SnBiBr (P3m1) was studied in r2SCAN+D3(BJ), where its cell volume per atom equals 33.9 Å^3/atom.
In experiments on unstrained Ti2N (I41/amd), the volume is 12.58 Å³/atom (diffraction). Within DFT (PBEsol), delta′-Ti2N (I41/amd) (-1.6% biaxial strain in the (001) plane) is found to have a cell volume per atom of 12.0 Å^3/atom.
Within DFT (PBEsol), Y2Sc2AlInN6 (P2/m) (-4.5% biaxial strain in the (001) plane, other dimensions held) (remark: doubtful) is found to have a directionally averaged hole effective mass (harmonic mean) of 0.433 mₑ.
MgZnW₂O₈ (P2) was studied in DFT (PBE), where its cell volume per atom equals 11.3 Å^3/atom.
In experiments on Ta (Im-3m), the C44 is 82.5 GPa (bcc, 298 K), the Poisson's ratio is 0.342 (bcc), the longitudinal speed of sound is 4.16 km/s (polycrystal), the transverse speed of sound is 2036 m/s, or 2.036 km/s (293 K) and the Debye temperature is 250 K (calorimetric, low-temperature limit). Within DFT (r2SCAN), body-centered cubic Ta is found to have an elastic stiffness constant C44 of 78.29 GPa, a VRH Poisson's ratio of 0.352, a polycrystalline P-wave velocity of 4.212 km/s, a transverse acoustic velocity vT in polycrystalline form of 2.014 km/s and a θD from elastic constants of 256.9 K.
Within DFT (PBEsol), cubic SrTaO₃ is found to have an E_form of -2.98 eV/atom.
Within DFT (PBE), BaAl₂ZrO₆ (P4/mmm) is found to have an E_form of -2.85 eV/atom.
Within B3LYP, SnSiO₄ (F4̄3m) is found to have a computed min. direct gap of 4.803 eV.
Within PBE+D3(BJ), As₂SeTe₂ (R3m) is found to have an incompressibility of 51 GPa.
In experiments on unstrained ZnS (8H, P63mc), the band gap is 3.83 eV. 8H-ZnS (P6₃mc) (-1.5% biaxial strain in the (10-10) plane, other dimensions held) was studied in RPBE+D3, where its computed energy band gap equals 2.32 eV.
Within GW (G0W0@LDA), LiMgF3 (Pm-3m) is found to have a computed energy band gap of 7.29 eV.
hexagonal K₃Sb (at 4 GPa) was studied in DFT (r2SCAN) (remark: doubtful), where its directionally averaged hole effective mass (harmonic mean) equals 1.357 mₑ.